According to HSE06 hybrid DFT, orthorhombic Cs$_2$Pd$_3$(P$_2$O$_7$)$_2$ (Cmc2$_1$, orthorhombic) has a computed E$_{gap}$ of 3.59 eV. At the HSE06 hybrid DFT level, monoclinic Na$_5$AgCl$_6$ (C2/m, monoclinic) shows a computed E$_{gap}$ of 4.85 eV. At the HSE06 hybrid DFT level, monoclinic ZnV$_2$Cl$_6$ (C2/m, monoclinic) shows a computed E$_{gap}$ of 3.92 eV. At the HSE06 hybrid DFT level, monoclinic Nb$_2$OF$_8$ (P2/c, monoclinic) shows a computed E$_{gap}$ of 6.38 eV. According to r2SCAN+rVV10, monoclinic C$_8$H$_{16}$CuF$_6$N$_4$O$_4$ (C2/c, monoclinic) has a computed E$_{gap}$ of 1.85 eV. According to HSE06 hybrid DFT, trigonal BaInAs (P3m1, trigonal) has a computed E$_{gap}$ of 0.76 eV. At the r2SCAN meta-GGA level, hexagonal BaZnBe$_2$O$_4$ (P$\bar{6}$2c, hexagonal) shows a computed E$_{gap}$ of 3.27 eV. At the HSE06 hybrid DFT level, rhombohedral PuIClF (R3m, rhombohedral) shows a computed E$_{gap}$ of 2.67 eV. At the HSE06 hybrid DFT level, rhombohedral Sc$_2$CO (R$\bar{3}$m, rhombohedral) shows a computed E$_{gap}$ of 0.39 eV. Experiment gives Cd0.75Zn0.25O (alloy, Fm-3m) an optical gap of 2.8 eV. At the HSE06 hybrid DFT level, orthorhombic ordered Cd$_{0.75}$Zn$_{0.25}$O (Pmn2$_1$, orthorhombic) shows a computed E$_{gap}$ of 1.30 eV. According to r2SCAN+rVV10, CuPtS4 (C2/c) has a computed E$_{gap}$ of 0.00 eV. According to r2SCAN meta-GGA, tetragonal GaNbO$_4$ (I4$_1$md, tetragonal) has a computed E$_{gap}$ of 2.38 eV. According to HSE06 hybrid DFT, RbSe2IO8 (C2/m) has a computed E$_{gap}$ of 3.58 eV. At the HSE06 hybrid DFT level, triclinic RbPBr$_3$ (P$\bar{1}$, triclinic) shows a computed E$_{gap}$ of 3.26 eV. At the r2SCAN+U level, trigonal CsMgUBr$_6$ (P$\bar{3}$1c, trigonal) shows a computed E$_{gap}$ of 2.51 eV. At the HSE06 hybrid DFT level, Sc4GeTe3 (I4/mmm) shows a computed E$_{gap}$ of 0.00 eV. At the HSE06 hybrid DFT level, trigonal Cs$_3$Ag$_2$BaCl$_9$ (P$\bar{3}$m1, trigonal) shows a computed E$_{gap}$ of 0.00 eV. At the HSE06 hybrid DFT level, orthorhombic KTl$_2$AuO$_2$ (Pnnm, orthorhombic) shows a computed E$_{gap}$ of 0.97 eV. At the r2SCAN meta-GGA level, tetragonal HfPd$_5$Ge (P4/mmm, tetragonal) shows a computed E$_{gap}$ of 0.00 eV. At the r2SCAN meta-GGA level, monoclinic PdAgAu (C2/m, monoclinic) shows a computed E$_{gap}$ of 0.00 eV. At the HSE06 hybrid DFT level, Cs2YNpSe4 (P2/m) shows a computed E$_{gap}$ of 1.60 eV. According to HSE06 hybrid DFT, SrAuO2 (Pmma) has a computed E$_{gap}$ of 0.00 eV. At the GW (G₀W₀@r2SCAN) level, fergusonite NdNbO$_4$ (remark: 4f levels left out) shows a computed E$_{gap}$ of 5.84 eV. According to r2SCAN meta-GGA, orthorhombic Ca$_3$Rh$_3$Si$_2$ (Pnma, orthorhombic) has a computed E$_{gap}$ of 0.00 eV. At the r2SCAN meta-GGA level, cubic Dy$_3$InC (Pm$\bar{3}$m, cubic) (remark: 4f levels left out) shows a computed E$_{gap}$ of 0.00 eV. According to HSE06 hybrid DFT, orthorhombic CaAg$_2$TeS$_4$ (Imma, orthorhombic) has a computed E$_{gap}$ of 0.29 eV. At the HSE06 hybrid DFT level, tetragonal Sc$_2$WO$_6$ (P4$_2$/mnm, tetragonal) shows a computed E$_{gap}$ of 3.95 eV. According to HSE06 hybrid DFT, orthorhombic CaScGaS$_4$ (Imma, orthorhombic) has a computed E$_{gap}$ of 1.05 eV. At the r2SCAN meta-GGA level, tetragonal CaCuIn$_5$ (P4/mmm, tetragonal) shows a computed E$_{gap}$ of 0.00 eV. At the HSE06 hybrid DFT level, AuV3O9 (C2/c) shows a computed E$_{gap}$ of 2.93 eV. At the HSE06 hybrid DFT level, tetragonal In$_2$TeO$_6$ (P4$_2$/mnm, tetragonal) shows a computed E$_{gap}$ of 2.45 eV. At the r2SCAN meta-GGA level, orthorhombic Ti$_6$NbRh$_5$ (Immm, orthorhombic) shows a computed E$_{gap}$ of 0.00 eV.